tetragonal Mg$_{2}$Y$_{3}$ (space group P4/mmm), at 4.5 GPa by revTPSS (remark: doubtful) => refractive index n (λ = 193 nm) 1.260
tetragonal Mn$_{2}$Ta$_{4}$VW (space group P4/mmm) by DFT (r2SCAN) => D(E) averaged from about 0.2 eV below to about 0.2 eV above E$_{F}$ 0.625 states/eV per atom
rhombohedral BaIrLa$_{2}$ (space group R$\bar{3}$m), -1% biaxial strain in the (0001) plane by r2SCAN+SOC => volume per atom 40.9 Å^3/atom
monoclinic Cr$_{2}$N$_{4}$Ti$_{3}$ (space group C2/m), at 4 GPa by DFT (PBEsol) => B$_{0}$ 288 GPa
trigonal Al$_{9}$In$_{3}$N$_{2}$ (space group P$\bar{3}$m1) by PBEsol+SOC => D(E) averaged from about 0.4 eV below to about 0.4 eV above E$_{F}$ 0.349 states/eV per atom
Nb2Pt2Se5Te3 (space group P3m1) by DFT (LDA) (remark: doubtful: it includes the strain energy of another functional's geometry) => ΔE$_{f}$ -0.42 eV atom⁻¹
D019 InNi$_{3}$ by AM05 => D(E) averaged from about 0.2 eV below to about 0.2 eV above E$_{F}$ 1.144 states/eV per atom, DOS spin polarization near E$_{F}$ -38.78 %, max. atomic spin moment m$_{s}$ 0.178 μB
triclinic Cd$_{3}$Hg$_{5}$O$_{8}$ (space group P1), at 4 GPa by evGW0@PBEsol => calculated minimum vertical band gap 1.392 eV
orthorhombic C$_{2}$Cl$_{4}$N$_{3}$P (space group Cmcm), +0.5% biaxial strain in the (001) plane by SCAN+rVV10 => hole effective mass (harmonic mean over directions) 2.186 m0
tetragonal CuGaNi$_{2}$ (space group P4/mmm), on the lattice of Ni2CuSn by TPSS => D(E) averaged from about 0.2 eV below to about 0.2 eV above E$_{F}$ 0.406 states/eV per atom, max. atomic spin moment m$_{s}$ 0.000 μB
orthorhombic MoSe$_{4}$W (space group Cmm2) by rev-vdW-DF2 => calculated bandgap 0.91 eV; vs measured: Mo0.5W0.5Se2 (monolayer, P63/mmc): optical gap = 1.63 eV (monolayer, 12 K, photoluminescence)
tetragonal BaLi$_{2}$O$_{2}$ (space group I4$_{1}$/amd) by DFT (LDA) => calculated bandgap 2.73 eV
cubic Ti (space group Fm$\bar{3}$m) by DFT (r2SCAN) => B$_{0}$ 112 GPa; vs measured: Ti (P63/mmc): bulk modulus = 104 GPa (293 K)
triclinic AgI$_{6}$Na (space group P$\bar{1}$) by DFT (PBEsol) => G$_{Hill}$ 4.22 GPa, VRH Young's modulus 10.88 GPa, ν$_{H}$ 0.288, longitudinal acoustic velocity (polycrystalline average) 1.771 km s⁻¹, transverse wave speed c$_{T}$ in a polycrystalline solid 0.966 km s⁻¹
monoclinic C$_{14}$H$_{24}$N$_{2}$NiO$_{15}$P$_{4}$ (space group C2/c), at 1.5 GPa by rVV10 => min. optical phonon freq. at Γ (imag. as negative) 51.07 cm⁻¹
tetragonal Ag$_{3}$PS$_{4}$ (space group I$\bar{4}$2m), -1% biaxial strain in the (001) plane by PET-MAD-S 1.6 (machine-learned potential) => E$_{strain}$ 0.640 meV/atom, mean in-plane stress σ$_{∥}$ (positive = tensile) -0.470 GPa
hexagonal FeP$_{2}$W (space group P$\bar{6}$m2) by DFT (PBEsol) (remark: doubtful: the average over energy may be far from the value at the Fermi level itself, and can even change the other way) => D(E) averaged from about 0.4 eV below to about 0.4 eV above E$_{F}$ 0.601 states/eV per atom
Au by DFT (LDA) => volume per atom 16.9 Å^3/atom; vs measured: volume = 16.96 Å³/atom (diffraction)
rhombohedral Ca$_{3}$MnNiO$_{6}$ (space group R$\bar{3}$c), -3.6% biaxial strain in the (11-20) plane, other dimensions held by PBEsol+DMFT (remark: not the ground state) => calculated bandgap 2.65 eV
orthorhombic C$_{2}$Mo$_{3}$ (space group Cmcm) by DFT (PBEsol) => crystal density 9.317 g/cm^3, mean NN distance 2.122 Å, cell length a 2.965 Å, lattice parameter b 9.914 Å, unit cell dimension c 7.563 Å, mean distance between the molybdenum site and the 4 closest atoms 2.167 Å
Ga4Al2PSb5 (space group R3), -3% biaxial strain in the (10-10) plane by DFT (r2SCAN) => E$_{strain}$ 20.20 meV/atom, mean in-plane stress σ$_{∥}$ (positive = tensile) -3.921 GPa
NiCo4Ga3 (space group P4/mmm) by PET-OMat-S (machine-learned potential) => min. optical phonon freq. at Γ (imag. as negative) 95.36 cm⁻¹
Al2TeSe (space group Ima2) by PET-MAD-S 1.6 (machine-learned potential) (remark: doubtful: it relaxed to a cell whose proportions differ from the given one's by over 8%) => max. Γ phonon freq. (computed cell) 407.1 cm⁻¹
CuNi2IO6 (space group R3) by DFT (PBEsol) => min. optical phonon freq. at Γ (imag. as negative) 107.4 cm⁻¹